Computed values

According to HSE06, SiAs in R3m has a theoretical minimum direct band gap of 2.58 eV. In the lab, SiAs (C2/m) shows a band gap of 1.45 eV (powder, diffuse reflectance).
According to HSEsol, Cs3P7 in R3 has a theoretical minimum direct band gap of 1.99 eV, a calculated density of 2.92 g/cm^3 and an energy above the convex hull of competing phases of 64 meV per atom.
At the HSE06 level, ordered Hg0.5Zn0.5O in I-4m2 shows a theoretical minimum direct band gap of 3.04 eV.
At the r²SCAN+U level, Li4CuNi3O8 in C2/m shows a theoretical minimum direct band gap of 0.74 eV.
According to HSE06, Pa2Mo2O11 in Cmm2 has a theoretical minimum direct band gap of 4.43 eV.
At the r2SCAN level, CuAlS2 in P3m1 shows a theoretical minimum direct band gap of 1.90 eV. Experiment gives CuAlS2 (I-42d) a band gap of 3.45 eV.
At the r2SCAN level, CaF2 in P4_2/mnm shows a theoretical minimum direct band gap of 7.60 eV. When CaF2 (Fm-3m) is measured, the smallest direct gap is 12.1 eV (far-UV reflectance).
According to r²SCAN+U, rhombohedral CoZrF6 has a theoretical minimum direct band gap of 4.07 eV.
According to HSE06, ZnNiPt2O6 in Cmmm has a theoretical minimum direct band gap of 2.75 eV.
According to HSE06, CsCu2ICl2 in Cmcm has a theoretical minimum direct band gap of 3.51 eV.
At the HSE06 level, Pb2PtI6 in C2/m shows a theoretical minimum direct band gap of 2.51 eV.
At the r²SCAN+rVV10 level, Hf(CN2)2 in P2/m shows a theoretical minimum direct band gap of 1.60 eV.